Simulation summary

According to LAK, CInMgTa [#187] has a density of states within about 0.2 eV of the Fermi energy of 0.466 states/eV per atom.

According to DFT-PBE, CsI6RbTe [#216] (+3% uniaxial strain along [001]) has a cell volume per atom of 48.6 Å³ per atom.

According to DFT-PBE, Mg2Hg3Zn3S8 [P3m1] (+2% biaxial strain in the (0001) plane, other dimensions held) has a ΔE vs. the undeformed cell of 6.637 meV atom⁻¹ and a direction-averaged in-plane stress σip (positive for tension) of 2.307 GPa.

At the DFT-PBE level, Fe8Hf3Nb [#156] (+1.6% uniaxial strain along [0001], other dimensions held) shows a density of states within about 0.4 eV of the Fermi energy of 1.009 states/eV per atom, a spin polarization near EF of -7.39 %, a maximum site-projected spin moment of 1.826 μB, a ΔE vs. the undeformed cell of 2.901 meV atom⁻¹ and a σ (uniaxial, tension positive) of 4.359 GPa.

At the PET-MAD-S 1.6 (machine-learned potential) level, Co3O4 [#227] shows a cell volume per atom of 9.0 Å³ per atom. Experimentally, it has a volume of 9.43 Å³/atom (296 K, diffraction).

According to DFT-PBEsol, Fe2O5Ti [#63] (+1.5% biaxial strain in the (100) plane) has a lattice parameter along the a axis of 3.657 Å, a unit-cell edge length b of 10.02 Å, a unit-cell parameter c of 9.974 Å, a theoretical density of 4.356 g/cm³, a mean nearest-neighbour distance of 1.913 Å and a minimum first-shell distance around Ti of 1.885 Å. In the lab, Fe2O5Ti (Cmcm) shows a = 3.73, b = 9.796, c = 9.98 Å (diffraction, on the paper's own axes). In the lab, unstrained Fe2O5Ti (pseudobrookite, Cmcm) shows a density of 4.4 g/cm³.

At the PBE+D3(BJ) level, MoSe8W3 [#187] (-3% biaxial strain in the (0001) plane, other dimensions held) shows a conduction-band effective mass of 0.39 mₑ.

At the PBE+D3(BJ) level, GeN2Zn [#187] (on the lattice of ZnSiN2) shows a density of states within about 0.2 eV of the Fermi energy of 0.274 states/eV per atom and an average electron speed at the Fermi level of 4.250 10⁵ m/s.

According to DFT-PBEsol, GeN4O2Si2Ti [#1] (-1.2% uniaxial strain along [010]) has a cell volume per atom of 13.2 Å³ per atom.

At the MACE-MPA-0 (machine-learned potential) level, CuAl5 [R-3c] shows a lowest optical-branch frequency at the BZ center (negative for an imaginary mode) of 48.60 cm^-1.

At the MACE-MPA-0 (machine-learned potential) level, AgI6K2Tl [#225] (at 2 GPa) shows a cell volume per atom of 39.9 Å³ per atom.

According to DFT-PBE, a 2D sheet of Cl2Ni (+2.4% biaxial strain in its plane) (remark: without LO-TO splitting) has a top zone-centre optical mode of 254 cm^-1.

At the DFT-PBE level, MoS8W3 [#187] (at 8 GPa) shows a calculated Eg (direct) of 1.678 eV. In experiments on Mo0.25W0.75S2 (alloy, P63/mmc), the optical gap is 1.9 eV (1 layer, reflectance contrast at room temperature).

At the optB86b-vdW level, NTi (-1.5% biaxial strain in the (001) plane) shows a density of states within about 0.2 eV of the Fermi energy of 0.406 states/eV per atom, an average electron speed at the Fermi level of 7.219 10⁵ m/s, a ΔE vs. the undeformed cell of 10.53 meV atom⁻¹ and a direction-averaged in-plane stress σip (positive for tension) of -11.63 GPa.

At the r2SCAN+D3(BJ) level, RhRu11 [#38] (+1.2% biaxial strain in the (010) plane) shows a density of states within about 0.4 eV of the Fermi energy of 0.818 states/eV per atom, a ΔE vs. the undeformed cell of 8.531 meV atom⁻¹ and a direction-averaged in-plane stress σip (positive for tension) of 8.262 GPa.

According to r2SCAN+rVV10, a 2D sheet of Ge2SeTe has an ionization potential (IP) of 4.34 eV.

According to PBE+U, As3CsMnO9 [#146] has a lattice parameter along the a axis of 11.07 Å and a unit-cell parameter c of 7.893 Å.

At the WC level, Fe3Ni2Pt [#12] shows a density of states within about 0.2 eV of the Fermi energy of 0.620 states/eV per atom, a spin polarization near EF of -45.24 % and a maximum site-projected spin moment of 2.752 μB.

At the SevenNet-0 (machine-learned potential) level, HgLiNa [#187] (on the lattice of NaAuHg) shows a lowest optical-branch frequency at the BZ center (negative for an imaginary mode) of -54.08 cm^-1.

According to optB88-vdW, GeSi [#194] has an incompressibility of 60 GPa.

At the DFT-PBE level, Ga6In4NiSr2 [#139] shows a lattice parameter along the a axis of 4.529 Å and a unit-cell parameter c of 28.78 Å.

According to rigid-ion Morse (force field), θ-Al2O3 (+4.5% biaxial strain in the (001) plane, other dimensions held) has a ΔE vs. the undeformed cell of 50.40 meV atom⁻¹ and a direction-averaged in-plane stress σip (positive for tension) of 18.61 GPa.

At the DFT-r2SCAN level, CoNa3O4Tl2 [#31] shows a maximum site-projected spin moment of 2.870 μB.

According to DFT (LDA), NaCl-type CeSb (+2% biaxial strain in the (001) plane) has an average electron speed at the Fermi level of 0.580 10⁵ m/s and a maximum site-projected spin moment of 1.129 μB. Experiment gives unstrained CeSb (magnetically ordered phases, Fm-3m) an ordered moment of 2 μB (for Ce, quoted from earlier experiments).

According to DFT (LDA), PbSiCTe [R3m] has a formation energy of 0.68 eV atom⁻¹.

At the PET-OMat-S (machine-learned potential) level, Cd7Se8Zn [#156] (+1.2% shear strain between [11-20] and [0001]) shows a ΔE vs. the undeformed cell of 0.182 meV atom⁻¹ and a shearing stress (τ) of 0.171 GPa.

According to DFT-PBEsol, C5Ta4W [#166] has a cell volume per atom of 10.8 Å³ per atom.

According to DFT-PBE, Li2TaNbO6 [Pmm2] (remark: doubtful) has a conduction-band effective mass of 0.51 mₑ.

According to DFT-PBE, Zr3Mn3Bi2 [R32] (no spin) has a density of states within about 0.4 eV of the Fermi energy of 1.170 states/eV per atom and an energy relative to the FM-initialized state of 284.5 meV per Mn atom.

According to WC, a 2D sheet of NiO2 (+3% biaxial strain in its plane) (remark: without LO-TO splitting) has a top zone-centre optical mode of 624 cm^-1.

At the DFT-PBE level, CdHgSTe [#160] shows a cell volume per atom of 31.5 Å³ per atom.

According to DFT-PBEsol, BiTi [#194] has a theoretical density of 9.225 g/cm³, a mean nearest-neighbour distance of 2.853 Å, a lattice parameter along the a axis of 4.146 Å, a unit-cell parameter c of 6.211 Å and an average of the 8 shortest interatomic distances from the Ti site of 2.916 Å.